Calculated properties

| compound | space group | system | expt. | method | remark | result |
|---|---|---|---|---|---|---|
| B4P2AsSb | Amm2 | at 2.5 GPa | - | DFT-r2SCAN | - | lattice constant a 3.352 Å; lattice constant b 6.715 Å; lattice constant c 9.551 Å; density 4.664 g/cm³; mean distance to the nearest neighbour 2.012 Å; shortest distance from Sb to its first shell of neighbours 2.162 Å |
| CsNdS2 | No. 194 | under 1 GPa pressure | CsNdS2 (P63/mmc) at ambient pressure: a = 4.205 Å | DFT-PBEsol | - | lattice constant a 4.126 Å; lattice constant c 15.68 Å; density 4.901 g/cm³; mean distance to the nearest neighbour 2.952 Å; shortest distance from S to its first shell of neighbours 2.795 Å; longest distance from S to its first shell of neighbours 2.795 Å |
| Ge2BiSbSe5 | No. 8 | ε_[100] = -1%, uniaxial | - | DFT-r2SCAN | - | lattice constant a 12.73 Å; lattice constant b 5.751 Å; lattice constant c 9.044 Å; density 5.862 g/cm³; mean distance to the nearest neighbour 2.612 Å; shortest distance from Se to its first shell of neighbours 2.498 Å |
| MgZn2AsClI2 | No. 6 | - | - | DFT-r2SCAN | - | lattice constant a 6.983 Å; lattice constant b 4.167 Å; lattice constant c 7.256 Å; density 4.084 g/cm³; mean distance to the nearest neighbour 2.483 Å; β of the conventional cell 90.62 ° |
| CsLiMnTe2 | No. 119 | biaxially strained by -0.8% in the (001) plane | - | DFT-HSE06 | not the ground state | lattice constant a 4.578 Å; lattice constant c 15.82 Å; density 4.507 g/cm³; mean distance to the nearest neighbour 3.032 Å; shortest distance from Cs to its first shell of neighbours 4.009 Å; longest distance from Cs to its first shell of neighbours 4.009 Å |
| scheelite-type PbMoO4 | - | - | a = 5.435, c = 12.11 Å (wulfenite), density = 6.815 g/cm³ (wulfenite) | DFT-r2SCAN | - | lattice constant a 5.455 Å; lattice constant c 12.07 Å; density 6.792 g/cm³; mean distance to the nearest neighbour 1.916 Å; mean distance from Pb to its 8 nearest neighbours 2.626 Å |
| VMnGa | No. 107 | - | - | DFT-PBEsol | - | lattice constant a 2.962 Å; lattice constant c 8.428 Å; density 7.889 g/cm³; mean distance to the nearest neighbour 2.450 Å |
| AgTlTe | No. 62 | biaxially strained by -0.8% in the (001) plane | AgTlTe (Pnma): a = 8.775, b = 4.867, c = 7.763 Å (diffraction, on the paper's own axes) | DFT-HSE06 | - | lattice constant a 8.683 Å; lattice constant b 4.873 Å; lattice constant c 8.113 Å; density 8.511 g/cm³; mean distance to the nearest neighbour 3.017 Å; shortest distance from Te to its first shell of neighbours 2.836 Å |
| Mg3ZnSi2O8 | R-3m | - | - | DFT-r2SCAN | - | lattice constant a 5.736 Å; lattice constant c 13.90 Å; density 4.056 g/cm³; mean distance to the nearest neighbour 1.778 Å |
| Cd5Se3Te2 | No. 44 | - | - | DFT-HSE06 | - | lattice constant a 4.463 Å; lattice constant b 22.35 Å; lattice constant c 6.294 Å; density 5.578 g/cm³; mean distance to the nearest neighbour 2.695 Å |
| scheelite-type SrMoO4 | I41/a | - | a = 5.38, c = 11.97 Å (scheelite type), density = 4.662 g/cm³ (298 K) | DFT-r2SCAN | - | lattice constant a 5.411 Å; lattice constant c 11.98 Å; density 4.686 g/cm³; mean distance to the nearest neighbour 1.909 Å |
| TaO2At | No. 63 | - | - | rVV10 | - | lattice constant a 3.891 Å; lattice constant b 21.62 Å; lattice constant c 3.870 Å; density 8.628 g/cm³; mean distance to the nearest neighbour 2.264 Å |
| MgAl4 | No. 87 | - | - | DFT-r2SCAN | - | lattice constant a 6.493 Å; lattice constant c 4.045 Å; density 2.575 g/cm³; mean distance to the nearest neighbour 2.852 Å |
| Cd3Ga3Bi3SeS2 | No. 8 | - | - | DFT-r2SCAN | - | lattice constant a 7.563 Å; lattice constant b 13.10 Å; lattice constant c 7.509 Å; density 6.237 g/cm³; mean distance to the nearest neighbour 2.523 Å; β of the conventional cell 109.6 ° |
| Cd3ZnS3Te | No. 156 | biaxially strained by +3% in the (0001) plane | - | DFT-r2SCAN | - | lattice constant a 4.303 Å; lattice constant c 13.50 Å; density 4.807 g/cm³; mean distance to the nearest neighbour 2.525 Å; shortest distance from Zn to its first shell of neighbours 2.325 Å; longest distance from Zn to its first shell of neighbours 2.549 Å |
| HfSnS2Te2 | No. 156 | ε_[11-20] = +3%, uniaxial | - | r2SCAN+D3(BJ) | - | lattice constant a 3.837 Å; density 6.150 g/cm³; mean distance to the nearest neighbour 2.676 Å; shortest distance from S to its first shell of neighbours 2.543 Å; longest distance from S to its first shell of neighbours 2.665 Å; mean transverse strain -0.845 % |